Calculated properties

PBEsol gives Cu3AsSe4 (P-43m) (uniaxially strained by -1% along [001]) a mean atomic volume of 21.1 A^3/atom.

rVV10 gives CsRhS2 (R3m) a mean atomic volume of 23.2 A^3/atom.

PBEsol predicts that MgCdHgS3 (C222_1) has a calculated smallest direct gap of 1.063 eV.

In experiments on Cs2LiInCl6 (R-3m), the volume is 28.02 Å³/atom (diffraction). optPBE-vdW predicts that Cs2LiInCl6 (Fm-3m) has a mean atomic volume of 28.2 A^3/atom.

SevenNet-0 (machine-learned potential) predicts that Sc2SbPO6 (R3m) has a shear modulus (VRH average) of 24.47 GPa, an E_Hill of 65.04 GPa, a VRH Poisson's ratio of 0.329, a longitudinal acoustic velocity (polycrystalline average) of 5.055 km s⁻¹, an isotropic aggregate V_S of 2.551 km s⁻¹ and a Θ_D (elastic) of 345.6 K.

PBEsol predicts that TiMoVO6 (P-31c) has a heat of formation of -2.48 eV atom⁻¹.

PBEsol predicts that Zr6In2N (P4/mmm) (-1% uniaxial strain along [110]) has a mean atomic volume of 19.5 A^3/atom.

PBEsol gives Ni3Tl2SeS (R3m) a bulk modulus K of 73 GPa.

GW (G0W0@r²SCAN) predicts that CaSO (Imm2) has a calculated VBM–CBM gap of 3.42 eV.

r2SCAN gives Co3Ni (I4/mmm) (under an applied pressure of 2 GPa) a magnetization M of 1.54 μB/atom.

MS-PBEl gives ZrMoS4 (C2/m) a DOS near E_F (about ±0.2 eV) of 0.622 states/eV per atom.

HSE06+D3(BJ) predicts that C14H16N2Se6 (P-1) (under an applied pressure of 4 GPa) has an effective mass of electrons of 1.35 m₀.

When unstrained Fe3Si (DO3 ordered, Fm-3m) is measured, the ordered moment is 1.35 μB (for Fe, polarized neutron diffraction). HSE06 gives D03 Fe3Si (+2.4% [001] uniaxial strain, lateral dimensions fixed) a DOS near E_F (about ±0.2 eV) of 0.579 states/eV per atom, an electron spin polarization in an energy window around E_F of -60.75 % and a maximum spin magnetic moment on a single atom of 2.946 μB.

TM gives Ti2N2Se (P-3m1) (lattice parameters set to Ti2N2S values) a DOS near E_F (about ±0.2 eV) of 0.103 states/eV per atom.

r2SCAN predicts that NpNi2Si2 (I4/mmm) ((110) plane strained biaxially by +2.25%) (remark: doubtful: the result may have an error that comes from the set-up or the analysis) has a maximum spin magnetic moment on a single atom of 3.551 μB.

PBEsol gives TiV3In2C2 (P3m1) a DOS near E_F (about ±0.2 eV) of 0.596 states/eV per atom.